Simulation summary

## monoclinic Mg2Cd3Zn3S8 (Pm), Be-on-Mg substitution (site 2 of 2), substituted fraction x = 1/4
DD-RSH-CAM results
computed largest eigenvalue gap in the neighborhood of the Fermi level: 3.538 eV
computed energy gap between occupied and unoccupied states: 3.538 eV

## eulytine (Bi4Si3O12), Re-on-Si substitution, substituted fraction x = 1/6
HSE06 results
remark: doubtful
computed largest eigenvalue gap in the neighborhood of the Fermi level: 2.079 eV
expt.: undoped Bi4Si3O12 (I-43d): optical gap 4.35 eV (single crystal, transmission cut-off wavelength)

## cubic HfV2O7 (Pa-3), Lu-on-Hf substitution, substituted fraction x = 1/4
HSE06 results
remark: doubtful: the run may have ended in a false, metastable or unconverged electronic or spin state
computed largest eigenvalue gap in the neighborhood of the Fermi level: 3.918 eV
computed energy gap between occupied and unoccupied states: 0.000 eV

## InAlP2 (Pm), Mg substituting for In (site 3 of 3), 1 in 6
r2SCAN results
computed largest eigenvalue gap in the neighborhood of the Fermi level: 1.795 eV
computed energy gap between occupied and unoccupied states: 0.000 eV
expt.: Al0.5In0.5P (alloy, F-43m): smallest direct gap 2.69 eV (film, 5 K)